At the optB88-vdW level, monoclinic PtTaSe₄ (C2/c) (+1.5% uniaxial strain along [010]) shows a density of states within about 0.4 eV of the Fermi level of 0.501 states/eV per atom.
At the DFT-PBE level, CoPdNi2Ge4 (Pm) (remark: doubtful: the average over energy may be far from the value at the Fermi level itself, and can even change the other way) shows a density of states within about 0.2 eV of the Fermi level of 0.318 states/eV per atom.
According to HSE06@PBE, a two-dimensional structure of molybdenum trioxide has an electron affinity of 6.10 eV.
According to DFT-PBE, Hf3NbN4 (R-3m) (-2% biaxial strain in the (0001) plane) (remark: doubtful) has a density of states within about 0.2 eV of the Fermi level of 0.354 states/eV per atom and an energy relative to the unstrained cell of 13.53 meV/atom.
At the DFT-PBEsol level, rhombohedral MoW₆Ta (R3̄m) (+4.5% shear strain between [0001] and [1-100]) shows a density of states within about 0.2 eV of the Fermi level of 0.400 states/eV per atom, an energy relative to the unstrained cell of 15.41 meV/atom and a shear stress of 6.933 GPa.
According to DFT-PBEsol, AlVO2Se2 (Cmmm) (on the lattice of AlTaO2Se2) has a mean distance to the nearest neighbour of 2.138 Å and a mean distance from the V site to its 4 nearest neighbours of 2.076 Å.
According to vdW-DF2, monoclinic Pt₃RhO₈ (P2/m) (remark: doubtful) has a density of states within about 0.4 eV of the Fermi level of 0.376 states/eV per atom and a spin polarisation near the Fermi level of -23.12 %.
According to DFT-PBEsol, tetragonal Ga₂MnLa (P4/mmm) (-2.4% biaxial strain in the (001) plane) has a strain normal to the (001) plane of 3.003 %.
At the CHGNet 0.3.0+D3(BJ) (machine-learned potential) level, trigonal ordered Cd₀.₅Zn₀.₅S (P3m1) (on the lattice of CdZnSe2) shows a lowest optical phonon at the zone centre (negative if imaginary) of 46.88 cm⁻¹.
According to SevenNet-l3i5 (machine-learned potential), tetragonal TaZrPb₂O₆ (P4/mmm) (-1.5% biaxial strain in the (001) plane) has a volume of 14.0 Å³/atom.
At the rigid-ion Morse (force field) level, orthorhombic ZnMnO₂ (Pmc2₁) (-3% biaxial strain in the (001) plane, other dimensions held) shows an energy relative to the unstrained cell of 20.56 meV/atom and a mean in-plane stress, positive in tension of -9.257 GPa.
According to PBE+D3, cubic ZnInAs (F4̄3m) has a density of states within about 0.2 eV of the Fermi level of 0.321 states/eV per atom and a mean Fermi velocity of 8.365 10⁵ m/s.
According to DFT-PBE, orthorhombic MnCd₃S₄ (Pmm2) has a hole mass (harmonic mean over directions) of 0.530 m_e and a largest spin moment on one atom of 4.481 μB.
At the DFT-r2SCAN level, trigonal ordered W₀.₅Mo₀.₅N (P3m1) (-0.75% biaxial strain in the (0001) plane) shows a density of states within about 0.4 eV of the Fermi level of 0.390 states/eV per atom.
At the DFT-PBEsol level, tetragonal Bi₂LaO₄Cl (P4/mmm) (+2.25% shear strain between [110] and [001]) shows a hole mass (harmonic mean over directions) of 0.996 m_e, an energy relative to the unstrained cell of 0.310 meV/atom and a shear stress of 0.285 GPa.
According to DFT-PBEsol, zinc-blende BP (F-43m) has a volume of 11.5 Å³/atom. In the lab, it shows a volume of 11.77 Å³/atom (diffraction).
According to revPBE, GeSi5N8 (Pm) (+1.5% biaxial strain in the (001) plane) has a mean electron mass of 0.52 m_e.
According to DFT-PBEsol, rhombohedral Al₃Cu₃Co (R3m) (+2.4% biaxial strain in the (0001) plane, other dimensions held) has a mean distance to the nearest neighbour of 2.528 Å, a shortest distance from Cu to its first shell of neighbours of 2.560 Å and a longest distance from Cu to its first shell of neighbours of 2.758 Å.
At the DFT-PBE level, orthorhombic Ga₄In₂V₆Sm (Immm) shows a lattice constant a of 5.417 Å, a lattice constant b of 8.762 Å and a lattice constant c of 9.519 Å.
At the DFT-PBEsol level, tetragonal ordered Ba₀.₅Sr₀.₅HfO₃ (P4/mmm) (-1.5% biaxial strain in the (001) plane, other dimensions held) shows a mean distance to the nearest neighbour of 2.211 Å, a shortest distance from Sr to its first shell of neighbours of 2.880 Å and a longest distance from Sr to its first shell of neighbours of 2.882 Å.
According to MACE-MPA-0 (machine-learned potential), monoclinic Sn₂Cu₅Ag (Pm) (+2% biaxial strain in the (100) plane) has a volume of 15.6 Å³/atom.
At the DFT-PBE level, tetragonal InCa₂PO₂ (I4/mmm) shows a volume of 18.4 Å³/atom.
According to DFT-PBE, orthorhombic W₂Nb (Fmmm) (+1.6% biaxial strain in the (001) plane) has a longest distance from Nb to its first shell of neighbours of 2.829 Å and a strain normal to the (001) plane of -1.517 %.
According to GFN1-xTB (tight binding), cubic ordered In₀.₇₅Ga₀.₂₅N (P4̄3m) (+3.6% biaxial strain in the (110) plane, other dimensions held) has an energy relative to the unstrained cell of 22.70 meV/atom and a mean in-plane stress, positive in tension of 5.817 GPa.